According to r2SCAN, Hf6CN2 (space group P-31m, trigonal) has a highest magnetic moment on any atom of 0.04 Bohr magnetons, a saturation magnetisation μ_0M_s of 0.07 T and an absolute DOS spin polarization at EF of 3 %.
According to HSE06, RbScO2 (space group P63/mmc) has a calculated lowest direct bandgap of 5.56 eV and a calculated band gap with SOC of 5.08 eV.
At the r2SCAN level, Cu4TlSe3 (space group P4/mmm, tetragonal) shows a cell volume per atom of 19.4 Å3/atom.
According to DD-r2SCANH with spin-orbit coupling, ZnCd2Te3 (space group Cc, monoclinic) has a calculated VBM–CBM gap of 1.77 eV.
At the HSE06 level, Lu6Ba4O13 (space group Iba2, orthorhombic) shows a calculated lowest direct bandgap of 3.79 eV.
At the r2SCAN level, Zn11La (space group I41/amd, tetragonal) shows a mass per unit volume of 7.54 g/cm³, a decomposition energy (negative if stable) of -2 meV/atom, a cohesive energy of the solid of 1.94 eV atom⁻¹ and a DOS(EF) of 0.25 per eV per atom. Measurements on Zn11La (I41/amd) find a density of 7.27 g/cm³ (BaCd11 type, X-ray density, X-ray powder diffraction).
According to r2SCAN, a (112) slab of PtRaSi3 (space group I4mm, tetragonal) has a surface formation energy of 0.71 J/m^2.
At the r2SCAN+rVV10 level, a neutral Mg vacancy in Mg4Te3S (space group Pmm2) shows a net magnetic moment of the vacancy supercell relative to the pristine supercell of 0.00 Bohr magnetons.
At the r2SCAN level, a (113) slab of Al6MoHf (space group P4/mmm, tetragonal) shows a WF of 4.20 eV.
At the r2SCAN+U level, a (10-1) slab of α-CuI2O6 shows an ionization potential (IP) of 7.35 eV.
According to r2SCAN, a (100) slab of CaB2C2 (space group I4/mcm, tetragonal) (remark: about 2.6 eV more on a face of like energy) has a VBM depth below vacuum (semi-local functional) of 3.40 eV and a semi-local DFT electron affinity (EA) of 2.72 eV.
At the r2SCAN level, Ni27ScSi26 (space group Pm-3m, cubic) shows a cell volume per atom of 11.1 Å3/atom.
According to r2SCAN, a neutral V vacancy in Sr3LaV3O10 (space group P4/mmm) (V-rich) has a formation energy of 4.13 eV.
According to r2SCAN, ReBa3N3 (space group P63/m, hexagonal) has a cell volume per atom of 23.8 Å3/atom.
At the HSE06 level, Ga2Te5 (space group C2/m, monoclinic) shows a calculated VBM–CBM gap of 0.81 eV. Experiment gives Ga2Te5 (I4/m) a smallest direct gap of 1.36 eV (film, optical absorption corrected for scattering).
At the r2SCAN+rVV10 level, the (33-1) surface of MgZn2S3 (space group Cc) shows a surface formation energy of 0.71 J/m^2.
At the first-order quasi-harmonic phonons in HSE06 (with r2SCAN's k-mesh correction) level, Ba7Ti2Nb4O21 (space group R-3m) shows a quasi-harmonic atomic volume at room temperature (HSE06) of 14.14 Å3/atom and a fraction of the positive contribution to thermal expansion canceled by modes with negative Grüneisen parameters at room temperature (HSE06) of 0.00 %.
According to HSE06, Zr3Ca4O10 (space group Pbca, orthorhombic) has a calculated lowest direct bandgap of 5.73 eV and a calculated band gap with SOC of 5.68 eV.
At the r2SCAN+rVV10 level, ZnCu2GeTe3S (space group Cm, monoclinic) shows a bulk modulus of 63 GPa.
According to r2SCAN, a neutral O vacancy in Sr2CdWO6 (space group P21/c) (O-rich) has a formation energy of 5.00 eV.
At the r2SCANh level, TiSr3O5 (space group I4/mcm, tetragonal) shows a formation energy of -3.21 eV atom⁻¹.
At the r2SCAN+rVV10 level, ZrOTe (space group P4/nmm, tetragonal) shows a magnetic moment per atom of 0.00 Bohr magnetons per atom.
According to an optimally tuned hybrid with spin-orbit coupling, CuAu-ordered InAgS2 has a calculated VBM–CBM gap of 1.57 eV. As measured, InAgS2 (chalcopyrite, I-42d) has a band gap of 1.9 eV (direct, at unspecified low temperature, electroreflectance).
At the DD-RSH-CAM level, X2-Sc2SiO5 (space group C2/c, monoclinic) shows a calculated excess of the smallest direct bandgap over the fundamental bandgap at the DD-RSH-CAM level of 0.04 eV.
According to r2SCAN, Ta11BiLi60O60 (space group C2/m, monoclinic) has a mass per unit volume of 4.61 g/cm³, a decomposition energy (negative if stable) of 5 meV/atom and a cohesive energy of the solid of 5.14 eV atom⁻¹.
At the HSE06 level, AgCd2InS4 (space group I-42m) shows a magnetic moment per atom of 0.00 Bohr magnetons per atom.
According to r2SCAN, a (0001) slab of Bi2CaO6 (space group P-31m, trigonal) has a surface formation energy of 0.72 J/m^2.
According to r2SCAN, against HSE06's band edges, the point defect N_O in Mo2Bi28O47 (space group P1, triclinic) has an energy separation between the deepest defect level and the nearest band edge of 1.07 eV, an acceptor level above the VBM of 1.07 eV, a classical carrier capture barrier ΔEb of 0.60 eV and an acceptor-related emission peak energy of 0.98 eV.
At the r2SCAN+rVV10 level, ordered Mg0.75Cd0.25Se (space group P-43m, cubic) shows a cell volume per atom of 26.6 Å3/atom.
According to r2SCAN, AlFe3Si2 (space group P4/mmm, tetragonal) has an E_ads(H) from r2SCAN of -0.765 eV, an energy of adsorption of CO (r²SCAN meta-GGA) of -2.42 eV and an atomic hydrogen adsorption energy minus CO adsorption energy from the r²SCAN meta-GGA of 1.66 eV.
According to r2SCAN+U, wolframite-type MgWO4 (space group P2/c) has a calculated lowest direct bandgap of 4.04 eV. In the lab, it shows a band gap of 4.06 eV (wolframite, monoclinic).
According to DD-r2SCANH with spin-orbit coupling, ZnLa2O4 (space group Cmce, orthorhombic) has a calculated VBM–CBM gap of 3.96 eV.